Computed values

formula	symmetry	system	method	result	expt.
NiSi2	Fm-3m	-2.25% biaxial strain in the (110) plane	optB86b-vdW	atomic volume 13.1 Å³/atom	unstrained NiSi2 (Fm-3m): volume 13.17 Å³/atom (diffraction)
Cu$_3$SbS$_4$	P-43m	-	M11-L	calculated electronic band gap 0.00 eV	Cu3SbS4 (famatinite, I-42m): band gap 0.74 eV (298 K)
cadmium hafnium tin oxide Cd$_2$HfSnO$_6$	R3	-	optB88-vdW	ΔE$_{mix}$ vs. R3c CdSnO$_3$ and R3c CdHfO$_3$ -3.790 meV atom⁻¹	-
MgSc$_2$Zr intermetallic	P4/mmm	-	HSE	E$_{form}$ -0.06 eV per atom	-
orthorhombic Sb$_2$S$_3$	-	-	HSE06+D3(BJ)	calculated electronic band gap 1.68 eV	band gap 1.72 eV (orthorhombic, 298 K, direct)
pyrite-type MgO$_2$	-	-1% (001) biaxial strain	GGA-PBEsol	calculated electronic band gap 3.88 eV	MgO2 (Pa-3): optical gap 4.41 eV (nanostructure, UV-Vis absorption)
Zr$_5$NbAu$_2$ intermetallic	P-4m2	-	GGA-PBEsol	average DOS within approximately ±0.2 eV of the Fermi level 0.900 states/eV per atom; G$_{Hill}$ 67.13 GPa; Young's modulus E in the Hill approximation 173.8 GPa; C11 262.0 GPa; C12 73.61 GPa; C13 80.29 GPa	-
lithium scandium rhodium antimonide LiScRhSb	F-43m	-	optB88-vdW	calculated electronic band gap 0.81 eV	-
K2RhO2F	P-3m1	-	r2SCAN+D3(BJ)	E$_{form}$ -1.82 eV per atom	-
BaLuPd$_2$Ga$_2$ intermetallic	P-3m1	-	GGA-PBEsol	atomic volume 22.1 Å³/atom	-
stannite ZnAg$_2$GeSe$_4$	-	-	PET-OMAD-S (machine-learned potential)	highest Gamma-point phonon wavenumber of the calculated cell 262.3 1/cm	-
SiSSe	Ima2	at a pressure of 6 GPa	evGW@r2SCAN	calculated smallest direct gap 3.875 eV	-